With mBJ, we obtain for N_O (next to 3 Cd and 1 Sn) in monoclinic CdSnO3 (cadmium metastannate) (space group C2/m) (16.7% N doping) a calculated largest gap near E_F of 0.478 eV and a calculated occupied-unoccupied gap of 0.218 eV. Measurements on undoped CdSnO3 (perovskite) find a band gap of 3.0 eV.
Calculations on Vac_W⁰ (site 2 of 4) in monoclinic S5 Se3 W4 (space group Pm) (24 atoms/cell) with PBE yield a calculated occupied-unoccupied gap of 0.000 eV.
With r2SCAN, we obtain for Pb2Si3Ge5 (space group Imm2) a ΔH_f of 0.16 eV per atom.
With PET-OMat-S (machine-learned potential), we obtain for hcp ruthenium(0001) (space group P63/mmc) (thickness t = 4.3 Å) a surface energy γ of 2.37 J/m2.
With optB88-vdW, we obtain for Rb substituting for Ba in BaIr2P2 (space group I4/mmm) (1 in 5) (remark: doubtful: it includes the strain energy of another functional's geometry) a substitution energy of 0.99 eV.
With PBE, we obtain for orthorhombic Bi2 O8 Sb1 Ta1 (space group Immm) a mass density of 8.015 g/cc, a mean distance to the closest neighbouring atom of 2.052 angstrom, a lattice parameter a of 6.594 angstrom, a lattice parameter b of 7.212 angstrom, a c-axis length of 7.395 angstrom and a mean Sb–neighbor distance (6 nearest neighbors) of 2.060 angstrom.
With SevenNet-l3i5 (machine-learned potential), we obtain for hexagonal Al6 La1 Y1 (space group P-6m2) a ΔH_f of -0.45 eV per atom.
With LDA, we obtain for monoclinic S8 Sn3 Zr1 (space group C2/m) (remark: doubtful: it includes the strain energy of another functional's geometry) a ΔH_f of -0.76 eV per atom.
With r2SCAN, we obtain for Ni_Ru⁰ in tetragonal Ag1 Al2 Ni1 Ru1 (space group I4mm) (25-atom cell, chemical potentials of the pure elements) (remark: doubtful: it includes the strain energy of another functional's geometry) a ΔE_f of -0.25 eV.
With optB88-vdW, we obtain for tetragonal C2 Ta1 Ti1(110) (space group P4/mmm) (thickness t = 13.3 Å) a vacuum work function of 4.16 eV.
Calculations on monoclinic As1 Ga10 P8 Sb1 (space group Pm) with PBE yield a calculated E_gap of 0.27 eV.
With PBEsol, we obtain for Hg3In (space group Pmmn) a calculated E_gap of 0.00 eV.
Calculations on wurtzite-derived zinc silicon nitride with MACE-MPA-0 (machine-learned potential) yield a mean atomic volume of 10.6 Å^3/atom.
With PBE, we obtain for V substituting for Zr in Ba2HfZrO6 (space group Fm-3m) (25% V) (remark: doubtful) a largest local spin magnetic moment μ_spin of 0.933 μB.
Calculations on a sheet of gamma-GaSe (space group R3m) (1 layer) with LDA+SOC yield a calculated E_gap of 1.89 eV. Experiment gives GaSe (R3m) a band gap of 3.5 eV (film, doped, 1 layer, 77 K, Scanning tunnelling spectroscopy).
Calculations on face-centered cubic palladium(110) (thickness t = 12.5 Å) with MEAM (force field) yield a surface energy γ of 1.73 J/m2. Experimentally, Pd (fcc, Fm-3m) has a mean surface energy of 2.1 J/m².
Calculations on a (11-20) slab of rhombohedral Ba2N (dibarium nitride) (space group R-3m) (thickness t = 9.9 Å) with PBEsol yield a calculated E_gap of 0.00 eV. Measurements on bulk Ba2N (R-3m) find a band gap of 0 eV (metallic, no gap).
With r2SCAN, we obtain for N_C in trigonal C1 Ta1 V1 (space group P3m1) (1 of 9 replaced) (remark: doubtful: it includes the strain energy of another functional's geometry) a substitution energy of -1.27 eV.
With PBEsol, we obtain for orthorhombic C1 N2 Ta3(010) (space group Imm2) (thickness t = 4.5 Å) a surface energy γ of 3.83 J/m2.
Calculations on monoclinic Lu1 Mg8 Rb2 Sb8 Y1 (space group C2/m) with PBEsol yield a mean atomic volume of 29.0 Å^3/atom.
With PET-OMAD-S (machine-learned potential), we obtain for WMoN2 (space group Pmm2) an isotropic shear modulus μ (Hill approximation) of 118.8 GPa and an E_Hill of 319.3 GPa.
With r²SCAN+SOC, we obtain for orthorhombic Ba2 Na3 P3 Sr1 (space group Amm2) a ΔH_f of -0.98 eV per atom.
With PBEsol, we obtain for Ni2GeSi (space group P21) a ΔH_f of -0.35 eV per atom.
With RPBE, we obtain for monoclinic Si3 Sn1 (space group P21/m) a density of electronic states g(E) within roughly 0.4 eV on either side of the Fermi level of 0.186 states/eV per atom.
With LDA, we obtain for a sheet of TiSnSe4 (space group P2/m) (1 layer) a vacuum work function of 6.00 eV.
With r2SCAN, we obtain for cubic S3 Sn4 Te1 (space group Pm-3m) a calculated E_gap of 0.00 eV.
Calculations on O_C (next to 2 Hf, 2 Nb and 2 Ta) in orthorhombic C4 Hf1 Nb2 Ta1 (space group Cmmm) (12.5% O doping) with PBE yield a density of electronic states g(E) within roughly 0.4 eV on either side of the Fermi level of 0.297 states/eV per atom.
Calculations on tetragonal Al3 As4 In1 (space group I-42m) with HSE06@PBE yield a calculated E_gap of 2.10 eV.
With r2SCAN, we obtain for As_S (site 1 of 3) in a sheet of S3 Se3 Sn2 Ta1 (1 of 9 replaced) a density of electronic states g(E) within roughly 0.4 eV on either side of the Fermi level of 0.163 states/eV per atom.
Calculations on orthorhombic Ge1 O16 Si4 Sn2 Zr1 (space group Fmmm) with r2SCAN (remark: doubtful: the cell and its end members may not have kept one structure) yield an E_mix (ref. SnGeSi2O8 and SnZrSi2O8, both Pmmm) of 11.53 meV/atom.
With HSEsol, we obtain for trigonal Cd1 Hg1 Te2(11-20) (space group P3m1) (thickness t = 6.9 Å) a calculated E_g (direct) of 2.054 eV.
With r2SCAN, we obtain for the (11-20) surface of Ge7C (space group P3m1) (7.6 Å film) an EA of 4.43 eV.